First-principles data

GeO₂ in C2/m, No. 12, +1% strain along the [001] axis, no transverse cell relaxation; DD-RSH-CAM+SOC; theoretical Eg (direct): 9.425 eV [experiment: unstrained GeO2 (rutile, P42/mnm): band gap = 4.68 eV (10 K, optical absorption)]
LiNa₂VSe₄ in I-42m, No. 121; LDA; theoretical Eg (direct): 0.684 eV
CsVCl6 in C2/m; HISS; theoretical Eg (direct): 2.544 eV; E − E(R-3m): 0.83 meV atom⁻¹
Zn₃P₂O₈ in P-1, No. 2, uniaxially strained by -0.75% along [010]; r2SCAN+D4; theoretical Eg (direct): 4.266 eV